## La4SbP2Se (P2/m)
r2SCAN meta-GGA results
cell length a: 7.562 Å
unit-cell edge length b: 4.371 Å
cell parameter along the c axis: 7.645 Å

## Ti$_{5}$Si$_{4}$ (P4$_{1}$2$_{1}$2, tetragonal), Al dopant on a Si site (site 2 of 2), 1 in 16
r2SCAN meta-GGA results
cell length a: 6.705 Å
cell parameter along the c axis: 12.17 Å
⟨d⟩ from the doped site to its 9 NNs: 2.690 Å
relative change in volume per atom: 0.746 %

## Pd$_{3}$TiSr$_{2}$As$_{4}$ (P$\bar{4}$m2, tetragonal), Ba dopant on a Sr site, 10% Ba
r2SCAN meta-GGA results
cell length a: 4.384 Å
cell parameter along the c axis: 10.59 Å
⟨d⟩ from the doped site to its 17 NNs: 3.447 Å
relative change in volume per atom: 0.640 %

## CdZnO2 (Cmmm), In substituting for Cd, 1 in 8
r2SCAN meta-GGA results
cell length a: 7.903 Å
unit-cell edge length b: 8.671 Å
cell parameter along the c axis: 3.401 Å
⟨d⟩ from the doped site to its 4 NNs: 2.087 Å
relative change in volume per atom: 0.182 %

## InGa2AlP4 (Pmm2), Mg substituting for In, 1 in 4
r2SCAN meta-GGA results
cell length a: 3.926 Å
unit-cell edge length b: 3.888 Å
cell parameter along the c axis: 11.27 Å
⟨d⟩ from the doped site to its 4 NNs: 2.500 Å
relative change in volume per atom: -0.478 %

## chalcopyrite CdSnP2 (I-42d)
HSE06 hybrid DFT results
cell length a: 5.937 Å
cell parameter along the c axis: 11.57 Å
experiment: a = 5.9, c = 11.52 Å

## ZnAuY$_{2}$ (P4/mmm, tetragonal), Ag dopant on an Au site, 1 in 8
r2SCAN meta-GGA results
cell length a: 3.595 Å
cell parameter along the c axis: 7.059 Å
⟨d⟩ from the doped site to its 8 NNs: 3.127 Å
relative change in volume per atom: 0.189 %

## ordered TaW$_{0.5}$Mo$_{0.5}$S$_{4}$ (P3m1, trigonal), Cl dopant on a S site (site 6 of 8), 1 in 32
r2SCAN+D3(BJ) results
cell length a: 3.249 Å
cell parameter along the c axis: 24.45 Å
⟨d⟩ from the doped site to its 3 NNs: 2.502 Å
relative change in volume per atom: -0.332 %

## Tl$_{4}$Hg$_{2}$SeO (P2/m, monoclinic)
GGA-PBEsol results
cell length a: 7.098 Å
unit-cell edge length b: 3.918 Å
cell parameter along the c axis: 8.064 Å
mass density: 10.10 g/cm3
mean nearest-neighbour (NN) spacing: 2.797 Å
avg. distance from Se to its 6 NNs: 2.957 Å

## double perovskite UZnBa$_{2}$O$_{6}$
r2SCAN meta-GGA results
cell length a: 8.398 Å
experiment: a = 8.397 Å (experimental value quoted from Galasso)

## AgIr$_{3}$La$_{2}$Sb$_{4}$ (C222, orthorhombic), Sn dopant on a Sb site (site 3 of 3), 1 in 12
r2SCAN meta-GGA results
cell length a: 6.575 Å
unit-cell edge length b: 6.579 Å
cell parameter along the c axis: 10.44 Å
⟨d⟩ from the doped site to its 5 NNs: 2.701 Å
relative change in volume per atom: 0.066 %

## wurtzite-stannite copper zinc germanium sulfide, Ga dopant on a Zn site, 12.5% Ga
r2SCAN meta-GGA results
cell length a: 7.464 Å
unit-cell edge length b: 6.477 Å
cell parameter along the c axis: 6.169 Å
⟨d⟩ from the doped site to its 4 NNs: 2.309 Å
relative change in volume per atom: 0.588 %

## ZrSbSe (C2/m, monoclinic), Ge dopant on a Sb site, 1 in 10
r2SCAN meta-GGA results
cell length a: 6.763 Å
unit-cell edge length b: 13.20 Å
cell parameter along the c axis: 3.765 Å
⟨d⟩ from the doped site to its 6 NNs: 2.870 Å
relative change in volume per atom: -1.401 %

## AgBC$_{4}$N$_{4}$ (silver tetracyanoborate) (P$\bar{4}$3m, cubic), Ti dopant on an Ag site, 1 in 4
r2SCAN meta-GGA results
cell length a: 5.687 Å
⟨d⟩ from the doped site to its 4 NNs: 2.039 Å
relative change in volume per atom: -2.918 %

## Cs2PbGeBr6 (Fm-3m), Se substituting for Br, 4.17% Se
r2SCAN meta-GGA results
cell length a: 11.45 Å
⟨d⟩ from the doped site to its 2 NNs: 2.642 Å
relative change in volume per atom: -0.477 %

## InRh$_{2}$Mn (Fm$\bar{3}$m, cubic)
r2SCAN meta-GGA results
remark: not the ground state
cell length a: 6.250 Å

## ordered In$_{0.625}$Ga$_{0.375}$As (R3, rhombohedral), Si dopant on a Ga site, 1 in 6
r2SCAN meta-GGA results
cell length a: 10.31 Å
cell parameter along the c axis: 12.57 Å
⟨d⟩ from the doped site to its 4 NNs: 2.483 Å
relative change in volume per atom: -0.079 %

## L12 GaFe$_{3}$, Pt dopant on a Fe site, 8.33% Pt
r2SCAN meta-GGA results
cell length a: 3.680 Å
⟨d⟩ from the doped site to its 12 NNs: 2.642 Å
relative change in volume per atom: 3.265 %

## ordered La$_{4}$As$_{2.5}$P$_{0.5}$ (I$\bar{4}$, tetragonal), K dopant on a La site (9-fold site), 1 in 16
r2SCAN meta-GGA results
cell length a: 9.204 Å
cell parameter along the c axis: 9.243 Å
⟨d⟩ from the doped site to its 9 NNs: 3.368 Å
relative change in volume per atom: 0.659 %

## AlLa (Cmcm, orthorhombic), Cd dopant on an Al site (4-fold site), 25% Cd
r2SCAN meta-GGA results
cell length a: 9.458 Å
unit-cell edge length b: 7.923 Å
cell parameter along the c axis: 5.801 Å
⟨d⟩ from the doped site to its 4 NNs: 2.848 Å
relative change in volume per atom: 2.329 %

## Cr$_{4}$Nb$_{4}$CN$_{3}$ (Amm2, orthorhombic), S dopant on a N site (site 2 of 2), 1 in 6
r2SCAN meta-GGA results
cell length a: 3.066 Å
unit-cell edge length b: 6.146 Å
cell parameter along the c axis: 14.91 Å
⟨d⟩ from the doped site to its 6 NNs: 2.351 Å
relative change in volume per atom: 4.473 %

## GaZn$_{2}$AgSe$_{4}$ (Pm, monoclinic)
r2SCAN meta-GGA results
cell length a: 6.748 Å
unit-cell edge length b: 4.000 Å
cell parameter along the c axis: 7.108 Å

## ordered InTe$_{0.5}$S$_{0.5}$, F dopant on a S site in a sheet, 1 in 9
r2SCAN meta-GGA results
cell length a: 4.130 Å
thickness d from the bottommost to the topmost atom: 5.373 Å
⟨d⟩ from the doped site to its 3 NNs: 2.399 Å
change in the in-plane area per atom: 0.219 %

## GeSiC$_{3}$ (Cm, monoclinic)
r2SCAN meta-GGA results
cell length a: 5.212 Å
unit-cell edge length b: 16.13 Å
cell parameter along the c axis: 2.809 Å